Computed values

Within r2SCAN+D3, Rh (Fm-3m) is found to have a volume of 14 Å³ per atom. Measurements on Rh (Fm-3m) find a volume of 13.75 Å³/atom (diffraction). Within revPBE, orthorhombic silicon disulfide (remark: it relaxed far from the starting structure) is found to have a volume of 48 Å³ per atom. Measurements on it find a volume of 24.96 Å³/atom (diffraction). Within DFT-LDA, potassium hexaboride (KB6) (Pm-3m, cubic) is found to have a volume of 10 Å³ per atom. Within vdW-DF-cx, Sc2CdS4 (Fd-3m, cubic) is found to have a volume of 22 Å³ per atom. Ta2Tl4S11 (P-1, triclinic) was studied in DFT (PBEsol), where its volume equals 25 Å³ per atom. In experiments on it, the volume is 25.74 Å³/atom (diffraction). kyawthuite (bismuth antimonate) was studied in DFT-LDA, where its volume equals 13 Å³ per atom. Experiment gives BiSbO4 (C2/c) a volume of 12.86 Å³/atom (293 K, diffraction). Within HSEsol, CdCs2Ge3Se8 (P212121, orthorhombic) is found to have a volume of 32 Å³ per atom. In the lab, CdCs2Ge3Se8 (P212121) shows a volume of 31.10 Å³/atom (293 K, diffraction). C15 Fe2Lu (Fd-3m, cubic) was studied in PET-OMATPES (a learned potential that was trained on r2SCAN), at its own relaxed structure and not DFT's, where its volume equals 16 Å³ per atom. MnNa2Ge2Se6 (I4/mcm, tetragonal) was studied in r2SCAN+D4, where its volume equals 26 Å³ per atom. Measurements on it find a volume of 26.19 Å³/atom (153 K, diffraction). Within DFT (PBEsol), B2 AuSc is found to have a volume of 19 Å³ per atom. As measured, it has a volume of 19.14 Å³/atom (diffraction). W2YbLiO8 (P2/c, monoclinic) was studied in revPBE, where its volume equals 13 Å³ per atom. Experimentally, it has a volume of 11.82 Å³/atom (diffraction). Within HSE06 hybrid DFT, galenobismutite (Bi2PbS4) (remark: it relaxed far from the starting structure) is found to have a volume of 26 Å³ per atom. Experiment gives it a volume of 25.19 Å³/atom (diffraction).